Crystal; Symmetry; Case; Method; Remark; Result; observed
HfZrAg; P4/mmm, no. 123; -; LDA; -; electronic DOS in a window of about ±0.2 eV centered on the Fermi energy 0.534 states/eV per atom; -
RbK2LaI6; R3, no. 146; neutral potassium vacancy (V_K) (site 1 of 2), 30-atom simulation cell; r2SCAN; -; "mean outward NN displacement Δr around the defect -0.025 Å; maximum atomic displacement in the host lattice 2.443 Å"; -
MgWSe4; P2/c, no. 13; -; AM05; -; electronic DOS in a window of about ±0.4 eV centered on the Fermi energy 0.297 states/eV per atom; -
Hf2Ge; I4/mcm; -; r2SCAN; -; "a 6.596 Å; lattice parameter c 5.294 Å"; a = 6.596, c = 5.291 Å (polycrystal, X-ray powder diffraction)
sodium hydrogen selenide; Ama2, no. 40; neutral sodium vacancy (V_Na), 24-atom simulation cell; LDA; -; "net μ_spin per cell 1 μB; largest atomic spin magnetic moment 0.025 μB"; -
RbScHgBr6; P312, no. 149; -; PET-OMAD-S (machine-learned potential); without LO-TO splitting; highest optical phonon frequency at Γ 245 cm^-1; -
Ti4AlGeC2; P-6m2, no. 187; arsenic on the germanium site (As_Ge), substitution level 1/4; PBEsol; -; substitution energy E_sub -0.19 eV; -
K3ScTa2O9; P-3m1, no. 164; zirconium on the tantalum site (Zr_Ta), substitution level 1/6; PET-OMAD-S (machine-learned potential); -; substitution energy E_sub 1.71 eV; -
V5P3; P63/mcm; neutral V interstitial, 32-atom cell; r2SCAN; -; electronic DOS in a window of about ±0.4 eV centered on the Fermi energy 0.752 states/eV per atom; -
SrMg3Ag2; P6/mmm, no. 191; neutral nitrogen interstitial defect (N_i), vs. pure elements, 36 atoms/cell; r2SCAN; -; E_form -0.86 eV; -
GaAl3As4; P3m1, no. 156; tin on the gallium site (Sn_Ga) (site 2 of 2), 25% Sn doping; r2SCAN; doubtful: the moment doesn't fit the electron count, so bands are partly filled on this k-mesh; "computed width of the largest electronic gap close to EF 0.264 eV; computed ε(lowest unoccupied) − ε(highest occupied) 0.000 eV"; undoped Ga0.25Al0.75As (alloy, F-43m): band gap 2.0 eV (300 K, indirect, Schottky barrier photoresponse)
Ti6O; C2/m, no. 12; lead on the titanium site (Pb_Ti), substitution level 1/24; r2SCAN; -; electronic DOS in a window of about ±0.4 eV centered on the Fermi energy 0.875 states/eV per atom; -
Al4NPAs2; Pmm2, no. 25; sulfur on the nitrogen site (S_N), substitution level 1/4; HSE06; doubtful: it includes the strain energy of another functional's geometry; substitution energy E_sub -0.61 eV; -
CsRb2MgBr5(100) surface; Immm, no. 71; d_slab = 7.9 Å; r2SCAN; -; E_vac − E_CBM 1.66 eV; -
Ca3Mg4Y2; -; thin film exposing the (0001) face, thickness ≈ 10 Å, indices referred to the ordered cell, Ba substituted for the outermost Ca; SCAN+rVV10; -; vacuum work function 1.92 eV; -
Nb3Te4; P63/m; Cl substituting for Te (6-fold site), 1 in 16; AM05; -; electronic DOS in a window of about ±0.4 eV centered on the Fermi energy 0.433 states/eV per atom; -
Ba2SrHf2O7; I4/mmm, no. 139; neutral barium vacancy (V_Ba), 24-atom simulation cell; PBEsol; -; "net μ_spin per cell 2 μB; largest atomic spin magnetic moment 0.282 μB"; -
MgPt2Ga; I4/mmm, no. 139; neutral gallium vacancy (V_Ga), 32-atom simulation cell; r2SCAN; -; electronic DOS in a window of about ±0.4 eV centered on the Fermi energy 0.213 states/eV per atom; -
Sr2AuGe3; Fmmm; -; r2SCAN; -; "a 8.655 Å; b-axis length 9.285 Å; lattice parameter c 14.95 Å"; -
thortveitite-type scandium disilicate; -; vanadium on the scandium site, substitution level 1/8; r2SCAN+rVV10; -; "net μ_spin per cell 2 μB; largest atomic spin magnetic moment 1.679 μB"; -
manganese hexafluorotitanate(001) surface; Fm-3m, no. 225; d_slab = 4.0 Å; r2SCAN; -; computed Eg 1.99 eV; -
Ir2ZnAl; -; thin film exposing the (110) face, thickness ~13 Å, Cu replacing the outermost Ir atoms; vdW-DF-C09; -; computed Eg 0.00 eV; -
PdCd; P4/mmm; -; r2SCAN; -; "a 3.039 Å; lattice parameter c 3.685 Å; calculated density 10.68 g cm⁻³; average nearest-neighbor distance ⟨dNN⟩ 2.831 Å; shortest interatomic contact 2.831 Å"; a = 3.032, c = 3.623 Å (296 K, powder XRD)
Y2TaNbSi2; P-4m2; neutral Nb interstitial, 24-atom cell, from the pure elements; PBEsol; -; E_form 4.03 eV; -
CoSeBr; C2/m, no. 12; -; vdW-DF-cx+U; -; harmonic average of the effective mass of holes over crystal directions 1.539 m_0; -
V3SiC(001) surface; Pnma, no. 62; d_slab = 16.7 Å; r2SCAN; -; electronic DOS in a window of about ±0.2 eV centered on the Fermi energy 0.661 states/eV per atom; -
InAl2PSb2(11-20) surface; P3m1, no. 156; d_slab = 10.7 Å; rev-vdW-DF2; -; computed Eg 0.67 eV; -
Li2IrBr6; P-31m, no. 162; -; LAK; doubtful: it includes the strain energy of another functional's geometry; formation energy from the elements -1.12 eV per atom; -
Cd2HgSeTe2; Cm, no. 8; -; Stillinger-Weber (force field); -; compression modulus 46 GPa; -
Mg3Y4Ag; P4/mmm, no. 123; -; SG4; -; electronic DOS in a window of about ±0.4 eV centered on the Fermi energy 1.014 states/eV per atom; -
Mg4MnPd5(110) surface; P4/mmm, no. 123; d_slab = 4.3 Å; HSE12s; "not the ground state; doubtful"; electronic DOS in a window of about ±0.2 eV centered on the Fermi energy 0.294 states/eV per atom; -
FrCuAs(010) surface; C2/m, no. 12; d_slab = 8.3 Å; r2SCAN; -; "average nearest-neighbor distance ⟨dNN⟩ 2.701 Å; film thickness (nucleus to nucleus) 6.661 Å; shortest interatomic contact 2.217 Å"; -